Compound	Symmetry	System	Theory	Volume per atom [Å^3/atom]	expt.
HfVMnC	I4mm, No. 107	-	DFT (r2SCAN)	13.3	-
Li3BiO4	P2/c, No. 13	treated as non-magnetic	DFT (r2SCAN)	10.2	-
AgFeO(SeO3)	P1, No. 1	-	r2SCAN+U+rVV10	12.8	-
Ba3Cu2O5	P4/mmm, No. 123	-	DFT (r2SCAN)	16.4	-
Ta4Sn	R-3m, No. 166	-	DFT (r2SCAN)	18.6	-
Y2RuO5	C2/c	-	DFT (r2SCAN)	14.8	-
LaCoO3	Pnma	-	r2SCAN+U	11.9	LaCoO3 (Pm-3m): volume = 11.15 Å³/atom (diffraction)
LaVF7	P21/c	-	r2SCAN+U+rVV10	12.0	-